DFT results

[PBE] MgCdZn2O4 (space group Pm), +2% biaxial strain in the (100) plane: cell parameter a = 4.584 Å, cell length b = 3.411 Å, cell parameter along the c axis = 6.881 Å, volumetric mass density = 5.116 g/cm³, mean nearest-neighbour distance = 2.031 Å, shortest center-to-vertex distance in the Zn coordination polyhedron = 2.003 Å
[LAK] CoNi3Cu8 (space group Pm-3m): calculated bandgap = 0.0 eV
[PET-OMAD-S (machine-learned potential)] hexagonal K₃Sb, under 4 GPa pressure: V/N = 34 Å3/atom [measured: K3Sb (P63/mmc) at ambient pressure: volume 42.02 Å³/atom (diffraction)]
[revPBE] rock-salt CaSe (space group Fm-3m): calculated bandgap = 2.2 eV [measured: band gap 3.85 eV (NaCl structure, 2 K, indirect, X-Gamma)]
[PBEsol] NbBSi₂ (space group R3m, rhombohedral), ε_biax = +3% in the (0001) plane: density of electronic states g(E) within roughly 0.2 eV on either side of the Fermi level = 0.534 states/eV per atom, avg. Fermi velocity vF = 4.505 10⁵ m/s, energy relative to the unstrained structure = 19.35 meV per atom, average in-plane stress (σxx + σyy)/2 (tensile > 0) = 7.106 GPa
[HSE06@PBE] Cd5ZnS3Se3 (space group P3m1): calculated bandgap = 1.5 eV
[SCAN] AgCu₂Sn (space group Pm, monoclinic): density of electronic states g(E) within roughly 0.2 eV on either side of the Fermi level = 0.234 states/eV per atom
[LDA] W₃ZrS₃Se₅ (space group P3m1, trigonal): density of electronic states g(E) within roughly 0.4 eV on either side of the Fermi level = 0.188 states/eV per atom
[LDA] SrSi₂ (space group P3̄m1, trigonal): V/N = 22 Å3/atom [measured: SrSi2 (P4332): volume 23.26 Å³/atom (diffraction)]
[LAK] AgCu₃InBi (space group P6̄m2, hexagonal) (remark: doubtful: it includes the strain energy of another functional's geometry): formation energy per atom = 0.4 eV atom⁻¹
[rev-vdW-DF2] Ge₂Sb₄Se₃Te₅ (space group R3m, rhombohedral), ε_biax = +2.25% in the (0001) plane: V/N = 30 Å3/atom
[HSE06@PBE] Zn₃S₂Se (space group P3m1, trigonal): calculated bandgap = 2.7 eV
[HSEsol] Tl3SbCl6 (space group Fm-3m), at 6 GPa: calculated smallest valence-to-conduction band gap at the same k-point = 0.563 eV
[MACE-MPA-0 (machine-learned potential)] VNbN₂ (space group P3̄m1, trigonal): bulk modulus K = 317 GPa
[GFN1-xTB (tight binding)] GeSi₂N₄ (space group Pm, monoclinic), (001) in-plane biaxial strain of +2.4%, no out-of-plane cell relaxation: calculated smallest valence-to-conduction band gap at the same k-point = 3.495 eV
[r2SCAN] AgAuCuSn (space group P3m1, trigonal), ε_biax = -1% in the (0001) plane: cell parameter a = 4.180 Å, cell parameter along the c axis = 5.146 Å, volumetric mass density = 10.39 g/cm³, mean nearest-neighbour distance = 2.596 Å, shortest center-to-vertex distance in the Ag coordination polyhedron = 2.639 Å, distance from silver to the furthest atom in its first coordination sphere = 2.833 Å
[PBE] ScMn₂Sb₂ (space group P3̄m1, trigonal): density of electronic states g(E) within roughly 0.2 eV on either side of the Fermi level = 0.769 states/eV per atom, largest atomic spin magnetic moment = 3.368 μ_B
[PBE] PbHgSSe (space group P3m1, trigonal), under 2 GPa pressure: cell parameter a = 4.358 Å, cell parameter along the c axis = 23.27 Å, volumetric mass density = 6.753 g/cm³, mean nearest-neighbour distance = 2.691 Å
[PBE+D4] Ga2NAs (space group P-4m2), +2.25% shear strain between [001] and [110]: calculated bandgap = 0.0 eV
[r2SCAN] Sr₂MgTeO₆ (space group C2/m, monoclinic) (remark: doubtful: it includes the strain energy of another functional's geometry): formation energy per atom = -2.6 eV atom⁻¹
[PBEsol] In2O3 (space group R-3): bulk modulus K = 131 GPa [measured: In2O3 (cubic, Ia-3): bulk modulus 178.9 GPa]
[r2SCAN] NbWMoSi₆ (space group Fmm2, orthorhombic), (001) in-plane biaxial strain of +2.4%, no out-of-plane cell relaxation: density of electronic states g(E) within roughly 0.2 eV on either side of the Fermi level = 0.289 states/eV per atom, average in-plane stress (σxx + σyy)/2 (tensile > 0) = 11.91 GPa
[PBE] PdCu₃ (space group Pmmm, orthorhombic), using the PdNi₃ cell parameters: density of electronic states g(E) within roughly 0.2 eV on either side of the Fermi level = 0.322 states/eV per atom, avg. Fermi velocity vF = 7.756 10⁵ m/s
[PBEsol] YGaAlN3 (space group P3m1): V/N = 11 Å3/atom